First-principles data

Task: estimate the AM05 result for Pt substituting for Au in Zr2AuAl2 [P4/mbm] (1 in 8) (remark: doubtful: it includes the strain energy of another functional's geometry).
Answer: substitutional energy -0.92 eV

Task: estimate the r2SCAN result for a (010)-oriented orthorhombic BaMgF4 surface [No. 36] (thickness t = 14.6 Å).
Answer: surface energy γ 0.37 J m⁻²

Q: What does HSE06+SOC give for hexagonal SrHOI [No. 186]?
A: The calculated max. energy gap near E_F is 4.277 eV and the calculated highest occupied to lowest unoccupied eigenvalue gap is 4.277 eV.

Task: estimate the r2SCAN+SOC result for Os substituting for Ru in Ta2Ru [P-3m1] (1 in 12).
Answer: electronic density of states near the Fermi level (within about 0.4 eV) 0.426 states/eV per atom

Task: estimate the GW (G₀W₀@PBE) result for monoclinic Sr2In2O5 [No. 12].
Answer: calculated energy gap 2.76 eV

Task: estimate the r2SCAN result for the (11-20) surface of LaFe2Si [R-3m] (6.1 Å film).
Answer: average nearest-neighbour interatomic distance 2.500 angstrom, extent of the slab's atomic coordinates along the surface normal 4.255 angstrom and shortest interatomic contact 2.356 angstrom

Task: estimate the rev-vdW-DF2 result for monoclinic In2AlGa3Te5Se [No. 8].
Answer: formation energy per atom -0.35 eV atom⁻¹

Q: What does SevenNet-0 (machine-learned potential) give for a neutral mercury-site vacancy (V_{Hg}) (site 1 of 3) in pinchite (Hg5O4Cl2) (44-atom cell, chemical potentials of the pure elements)?
A: The ΔE_f is 2.13 eV.

Q: What does r2SCAN give for Cd2ZnSeTe2 [P3m1]?
A: The a-axis lattice constant is 4.425 angstrom and the c-axis length is 21.83 angstrom.

Q: What does optB88-vdW give for tetragonal V2Ir3Zn [No. 123]?
A: The electronic density of states near the Fermi level (within about 0.4 eV) is 0.859 states/eV per atom.

Task: estimate the HSE06 result for monoclinic In2B2PAs3 [No. 8].
Answer: calculated max. energy gap near E_F 0.466 eV and calculated highest occupied to lowest unoccupied eigenvalue gap 0.466 eV

Q: What does HISS give for a (11-20)-oriented hexagonal Ta3AsP2 surface [No. 187] (thickness t = 9.9 Å)?
A: The vacuum work function is 4.27 eV.

Q: What does r2SCANh give for Ir substituting for Al in ZnAl2O4 spinel [Fd-3m] (1 in 8)?
A: The calculated max. energy gap near E_F is 3.579 eV and the calculated highest occupied to lowest unoccupied eigenvalue gap is 3.579 eV.

Task: estimate the r2SCAN0 result for a neutral chlorine-on-lithium antisite defect (Cl_{Li}) in orthorhombic ordered Rb0.5Li0.5Cl [No. 63] (cell size N_atoms = 48) (remark: doubtful).
Answer: calculated max. energy gap near E_F 4.158 eV

Task: estimate the r2SCAN+rVV10 result for monoclinic AuNi3Sn3 [No. 8] (remark: doubtful: it includes the strain energy of another functional's geometry).
Answer: formation energy per atom -0.14 eV atom⁻¹

Q: What does PBEsol give for a (10-10)-oriented trigonal Cs2LaAgI6 surface [No. 164] (thickness t = 7.2 Å)?
A: The average nearest-neighbour interatomic distance is 3.187 angstrom, the extent of the slab's atomic coordinates along the surface normal is 4.851 angstrom and the shortest interatomic contact is 2.890 angstrom.

Task: estimate the r2SCAN result for a (001)-oriented monoclinic Mg5YAg6 surface [No. 10] (thickness t = 14.2 Å).
Answer: calculated energy gap 0.00 eV

Task: estimate the r2SCAN result for monoclinic CdHgZn2Sn4Sb8 [No. 5].
Answer: volume 33.4 Å³/atom

Task: estimate the r2SCAN result for tetragonal TiRh2Sn [No. 139].
Answer: electronic density of states near the Fermi level (within about 0.2 eV) 0.507 states/eV per atom and average Fermi velocity 2.494 10⁵ m/s

Task: estimate the HSE06 result for tetragonal Ca2AgCu4As3 [No. 115].
Answer: electronic density of states near the Fermi level (within about 0.4 eV) 0.220 states/eV per atom

Q: What does LDA give for a neutral silicon-site vacancy (V_{Si}) (site 3 of 6) in orthorhombic ordered Sn0.125Ge0.125Si0.75 [No. 25] (32-atom cell, chemical potentials of the pure elements) (remark: doubtful: it includes the strain energy of another functional's geometry)?
A: The ΔE_f is 1.96 eV.

Task: estimate the SevenNet-0 (machine-learned potential) result for BaSeAs2O8 [C2/m].
Answer: Debye temperature Θ_D from the average sound velocity 236.6 K

Q: What does PBEsol give for a (100)-oriented tetragonal NaPdTl2F6 surface [No. 139] (thickness t = 11.9 Å)?
A: The surface energy γ is 0.29 J m⁻².

Task: estimate the HSE06 result for B-Ta2O5 [No. 15].
Answer: calculated smallest valence-to-conduction band gap at the same k-point 4.858 eV
Measurements on Ta2O5 (Amm2) find a band gap of 4.0 eV (powder, diffuse reflectance).